{"compound": "Ag₆SiMoO₈", "space_group": "R3", "method": "PET-OMat-S (machine-learned potential)", "elastic constant C44 [GPa]": 14.51, "Poisson's ratio (Hill average)": 0.384, "longitudinal speed of sound in a polycrystal [km/s]": 3.227, "transverse speed of sound in a polycrystal [km/s]": 1.398, "elastic Debye temperature [K]": 187.0}
{"compound": "TaSiC₂", "space_group": "R3m", "method": "PET-OMat-S (machine-learned potential)", "elastic constant C44 [GPa]": 53.62}
{"compound": "ordered InTe₀.₂₅Se₀.₂₅S₀.₅", "space_group": "P3m1", "method": "SevenNet-l3i5+D3(BJ) (machine-learned potential)", "elastic constant C44 [GPa]": 7.41}
{"compound": "Fe2CoMn", "space_group": "P4/mmm", "method": "MACE-MPA-0 (machine-learned potential)", "elastic constant C44 [GPa]": 119.2}
{"compound": "Au", "space_group": "Fm-3m", "method": "optB88-vdW", "elastic constant C44 [GPa]": 39.27, "Poisson's ratio (Hill average)": 0.423, "longitudinal speed of sound in a polycrystal [km/s]": 3.161, "transverse speed of sound in a polycrystal [km/s]": 1.155, "elastic Debye temperature [K]": 148.2, "measured": "C44 = 42 GPa (fcc), Poisson's ratio = 0.42 (fcc), longitudinal speed of sound = 3.24 km/s (polycrystal, 295 K), transverse speed of sound = 1.2 km/s (approximate), Debye temperature = 165 K (low-temperature value)"}
{"compound": "CoNi2Al2", "space_group": "I4/mmm", "method": "MACE-MPA-0 (machine-learned potential)", "elastic constant C44 [GPa]": 117.5, "Poisson's ratio (Hill average)": 0.301, "longitudinal speed of sound in a polycrystal [km/s]": 6.350, "transverse speed of sound in a polycrystal [km/s]": 3.390, "elastic Debye temperature [K]": 498.2}
{"compound": "bcc Nb", "method": "MS2", "elastic constant C44 [GPa]": 11.77, "measured": "C44 = 28.7 GPa (bcc, single crystal, adiabatic)"}
{"compound": "ordered Ga₀.₅Al₀.₅P", "space_group": "P3m1", "method": "SevenNet-l3i5+D3(BJ) (machine-learned potential)", "elastic constant C44 [GPa]": 32.87, "Poisson's ratio (Hill average)": 0.299, "Vickers hardness (empirical estimate) [GPa]": 6.125, "longitudinal speed of sound in a polycrystal [km/s]": 6.587, "transverse speed of sound in a polycrystal [km/s]": 3.527, "elastic Debye temperature [K]": 430.6}
{"compound": "ScAl₃O₆", "space_group": "R3", "method": "rigid-ion Morse (force field)", "elastic constant C44 [GPa]": 100.2, "Poisson's ratio (Hill average)": 0.305, "longitudinal speed of sound in a polycrystal [km/s]": 9.976, "transverse speed of sound in a polycrystal [km/s]": 5.288, "elastic Debye temperature [K]": 839.3}
{"compound": "HgGa2S4", "space_group": "I-4", "system": "on the lattice of HgGa2Se4", "method": "PET-OMat-S (machine-learned potential)", "elastic constant C44 [GPa]": 23.97, "Poisson's ratio (Hill average)": 0.167, "longitudinal speed of sound in a polycrystal [km/s]": 3.399, "transverse speed of sound in a polycrystal [km/s]": 2.149, "elastic Debye temperature [K]": 234.0}
{"compound": "CsKMnF₄", "space_group": "I4mm", "method": "CHGNet 0.3.0+D3(BJ) (machine-learned potential)", "elastic constant C44 [GPa]": 7.77, "Poisson's ratio (Hill average)": 0.334, "longitudinal speed of sound in a polycrystal [km/s]": 3.796, "transverse speed of sound in a polycrystal [km/s]": 1.894, "elastic Debye temperature [K]": 239.4}
{"compound": "TaSnC2", "space_group": "P-4m2", "method": "MACE-MPA-0 (machine-learned potential)", "elastic constant C44 [GPa]": 38.80, "Poisson's ratio (Hill average)": 0.359, "longitudinal speed of sound in a polycrystal [km/s]": 4.338, "transverse speed of sound in a polycrystal [km/s]": 2.034, "elastic Debye temperature [K]": 272.6}
{"compound": "CaZrO2I2", "space_group": "P4mm", "method": "SevenNet-0+D3(BJ) (machine-learned potential)", "elastic constant C44 [GPa]": 14.12, "Poisson's ratio (Hill average)": 0.216}
{"compound": "ordered Cd₀.₅Zn₀.₅S₀.₈₇₅Se₀.₁₂₅", "space_group": "P3m1", "method": "Stillinger-Weber (force field)", "elastic constant C44 [GPa]": 33.83}
{"compound": "CoCu₂Al", "space_group": "R3m", "method": "EAM (force field)", "elastic constant C44 [GPa]": 24.16, "Poisson's ratio (Hill average)": 0.352, "longitudinal speed of sound in a polycrystal [km/s]": 4.271, "transverse speed of sound in a polycrystal [km/s]": 2.043, "elastic Debye temperature [K]": 292.5}
{"compound": "Ti₃HfCN₃", "space_group": "R3m", "method": "PET-OMat-S (machine-learned potential)", "elastic constant C44 [GPa]": 169.6}
{"compound": "Mo2Ru2CP3", "space_group": "P3m1", "method": "PET-MAD-S 1.6 (machine-learned potential)", "elastic constant C44 [GPa]": 157.7, "Poisson's ratio (Hill average)": 0.289, "longitudinal speed of sound in a polycrystal [km/s]": 6.885, "transverse speed of sound in a polycrystal [km/s]": 3.748, "elastic Debye temperature [K]": 527.8}
{"compound": "RuNiSi₄", "space_group": "P4/mmm", "method": "SevenNet-0 (machine-learned potential)", "elastic constant C44 [GPa]": 20.29}
{"compound": "WZ InAs", "method": "RPBE", "remark": "doubtful", "elastic constant C44 [GPa]": 19.93, "Poisson's ratio (Hill average)": 0.275, "Vickers hardness (empirical estimate) [GPa]": 3.572, "longitudinal speed of sound in a polycrystal [km/s]": 3.831, "transverse speed of sound in a polycrystal [km/s]": 2.135, "elastic Debye temperature [K]": 226.9, "measured": "InAs (F-43m): Poisson's ratio = 0.282 (isotropic average of measured elastic constants), Vickers hardness = 3 GPa, longitudinal speed of sound = 4.2 km/s, transverse speed of sound = 2.35 km/s; InAs (sphalerite, F-43m): Debye temperature = 249 K (0 K)"}
{"compound": "wurtzite CdSe", "method": "SevenNet-l3i5 (machine-learned potential)", "elastic constant C44 [GPa]": 11.62, "measured": "C44 = 13.2 GPa"}
{"compound": "In₂AlNSb₂", "space_group": "I4̄m2", "method": "PET-MAD-S 1.6 (machine-learned potential)", "elastic constant C44 [GPa]": 34.10, "Poisson's ratio (Hill average)": 0.328, "Vickers hardness (empirical estimate) [GPa]": 3.792, "longitudinal speed of sound in a polycrystal [km/s]": 4.195, "transverse speed of sound in a polycrystal [km/s]": 2.123, "elastic Debye temperature [K]": 240.6}
{"compound": "BaSr₂Hf₃O₉", "space_group": "P3̄m1", "method": "SevenNet-l3i5 (machine-learned potential)", "elastic constant C44 [GPa]": 107.7, "Poisson's ratio (Hill average)": 0.254, "longitudinal speed of sound in a polycrystal [km/s]": 6.153, "transverse speed of sound in a polycrystal [km/s]": 3.535, "elastic Debye temperature [K]": 480.4}
{"compound": "B2 NiAl", "method": "PBE", "elastic constant C44 [GPa]": 117.2, "Poisson's ratio (Hill average)": 0.304, "longitudinal speed of sound in a polycrystal [km/s]": 6.583, "transverse speed of sound in a polycrystal [km/s]": 3.494, "elastic Debye temperature [K]": 506.1, "measured": "C44 = 112 GPa (B2, single crystal, 298 K), Poisson's ratio = 0.31 (single crystal, aggregate average of measured single-crystal constants)"}
{"compound": "CuAu-I-type GaAs₀.₅Sb₀.₅", "system": "at the lattice parameters of Al₂AsSb", "method": "LDA", "remark": "doubtful", "elastic constant C44 [GPa]": 44.85, "Poisson's ratio (Hill average)": 0.251, "longitudinal speed of sound in a polycrystal [km/s]": 4.407, "transverse speed of sound in a polycrystal [km/s]": 2.540, "elastic Debye temperature [K]": 286.2}
{"compound": "MgCd₃Zn₂O₆", "space_group": "P3m1", "method": "SevenNet-0 (machine-learned potential)", "elastic constant C44 [GPa]": 19.78}
{"compound": "In2GaSb3", "space_group": "P3m1", "method": "PET-OMAD-S (machine-learned potential)", "elastic constant C44 [GPa]": 19.74}
{"compound": "face-centered cubic Pt", "method": "r2SCAN", "elastic constant C44 [GPa]": 62.74, "Poisson's ratio (Hill average)": 0.406, "longitudinal speed of sound in a polycrystal [km/s]": 4.055, "transverse speed of sound in a polycrystal [km/s]": 1.612, "elastic Debye temperature [K]": 218.9, "measured": "C44 = 76 GPa (fcc), Poisson's ratio = 0.39 (298 K), longitudinal speed of sound = 3.96 km/s (polycrystal, 293 K), transverse speed of sound = 1.67 km/s (polycrystal, 293 K), Debye temperature = 240 K (low-temperature value)"}
{"compound": "MgZn₅O₆", "space_group": "R3", "method": "rigid-ion Morse (force field)", "elastic constant C44 [GPa]": 42.51, "Poisson's ratio (Hill average)": 0.381, "longitudinal speed of sound in a polycrystal [km/s]": 6.067, "transverse speed of sound in a polycrystal [km/s]": 2.660, "elastic Debye temperature [K]": 393.9}
{"compound": "InAl6P2Sb5", "space_group": "R3m", "method": "MACE-MPA-0 (machine-learned potential)", "elastic constant C44 [GPa]": 21.68, "Poisson's ratio (Hill average)": 0.316, "Vickers hardness (empirical estimate) [GPa]": 3.679, "longitudinal speed of sound in a polycrystal [km/s]": 4.724, "transverse speed of sound in a polycrystal [km/s]": 2.450, "elastic Debye temperature [K]": 269.9}
{"compound": "ScVInC", "space_group": "P6̄m2", "method": "PET-OMat-S (machine-learned potential)", "elastic constant C44 [GPa]": 58.53}
{"compound": "Zn₂HfSiO₆", "space_group": "R3", "method": "SevenNet-l3i5 (machine-learned potential)", "elastic constant C44 [GPa]": 13.69, "Poisson's ratio (Hill average)": 0.391, "longitudinal speed of sound in a polycrystal [km/s]": 5.081, "transverse speed of sound in a polycrystal [km/s]": 2.151, "elastic Debye temperature [K]": 330.3}
{"compound": "WReO₆", "space_group": "P4/mmm", "method": "PET-MAD-S 1.6 (machine-learned potential)", "elastic constant C44 [GPa]": 67.81, "Poisson's ratio (Hill average)": 0.277, "longitudinal speed of sound in a polycrystal [km/s]": 7.515, "transverse speed of sound in a polycrystal [km/s]": 4.177, "elastic Debye temperature [K]": 583.0}